Computed values

According to r²SCAN, SrMgAg2Si2 (space group C2/m) has a density of states within about 0.4 eV of the Fermi level of 0.380 states/eV per atom.
At the PBEsol level, Al2HfN (space group Immm) shows a density of states within about 0.2 eV of the Fermi level of 0.245 states/eV per atom, a mean Fermi velocity of 6.103 10⁵ m/s, a shear modulus (Hill average) of 75.20 GPa, a Young's modulus (Hill average) of 190.7 GPa, a Poisson's ratio (Hill average) of 0.268 and a longitudinal speed of sound in a polycrystal of 5.717 km/s.
At the HSE06+D3 level, PbBrI (space group R-3m) (under biaxial strain of +2% in the (0001) plane) shows a volume of 41.3 Å³/atom.
According to SevenNet-0 (machine-learned potential), SrNi (space group P6_3/mmc) has a bulk modulus of 42 GPa.
According to r²SCAN, CoNi2Cu (space group P4/mmm) has a volume of 10.8 Å³/atom.
At the SevenNet-0 (machine-learned potential) level, BeTe (space group P4_2/mnm) shows a volume of 23.8 Å³/atom.
According to r²SCAN+SOC, NbZrCu2 (space group P4mm) has a volume of 16.2 Å³/atom.
According to rev-vdW-DF2, GeInSbSe (space group P3m1) has a shear modulus (Hill average) of 17.36 GPa, a Young's modulus (Hill average) of 43.53 GPa, an elastic constant C11 of 75.11 GPa, an elastic constant C12 of 19.47 GPa, an elastic constant C13 of 19.57 GPa and an elastic constant C33 of 28.14 GPa.
According to rVV10, Ba2TeBr2 (space group R-3m) has a highest zone-centre vibration of the computed cell of 125.2 cm⁻¹.
At the RS-DDH level, MgTlBiCl6 (space group P312) (under biaxial strain of +1.2% in the (11-20) plane) shows a calculated band gap of 5.56 eV.
At the AM05 level, TiZrWN3 (space group P-6) (keeping the TiNbWN3 lattice) shows a density of states within about 0.2 eV of the Fermi level of 0.498 states/eV per atom.
At the SevenNet-0 (machine-learned potential) level, CaNiCu4 (space group P-6m2) shows a lowest optical phonon at the zone centre (negative if imaginary) of 86.50 cm⁻¹.
According to r²SCAN, Cu3Au-type VPt3 (ε = +3% along [001], all other strain components zero) has a calculated band gap of 0.00 eV.
According to HSE06+D3(BJ), CuF2 (space group Cmce) has a volume of 11.5 Å³/atom. Measurements on CuF2 (P21/c) find a volume of 11.57 Å³/atom (diffraction).
According to vdW-DF3-opt2, TiMoSi3C5 (space group P3m1) (under biaxial strain of +2% in the (0001) plane) has a density of states within about 0.2 eV of the Fermi level of 0.339 states/eV per atom, an energy relative to the unstrained cell of 11.86 meV/atom and a mean in-plane stress, positive in tension of 8.149 GPa.
According to r²SCAN, MoCdInF6 (space group P312) (remark: without LO-TO splitting) has a top optical phonon of 483 cm-1.
According to PET-OMAD-S (machine-learned potential), Pb4CdSTe4 (space group R-3m) has a volume of 30.4 Å³/atom.
According to rVV10, Cd2MnI5Cl (space group Cm) (uniaxial strain ∥ [100]: -3%) has a lowest optical phonon at the zone centre (negative if imaginary) of 31.50 cm⁻¹.
At the HSE06+D3(BJ) level, In4SeS3 (space group Cm) shows a calculated band gap of 1.49 eV.
According to PBEsol, Mg3Cu2Pb (space group P4/mmm) has a density of states within about 0.2 eV of the Fermi level of 0.316 states/eV per atom.
According to r²SCAN, Be6S5O (space group P31m) has a volume of 12.9 Å³/atom.
At the HSE06 level, HfZr3Hg2 (space group P4mm) (on the lattice of HfZr3Pt2) shows a density of states within about 0.2 eV of the Fermi level of 0.626 states/eV per atom.
According to HSE06, NaCN (space group Pnma) has a volume of 26.8 Å³/atom.
According to PET-MAD-S 1.6 (machine-learned potential), FrRbK2OCl2 (space group I4mm) has a volume of 33.4 Å³/atom.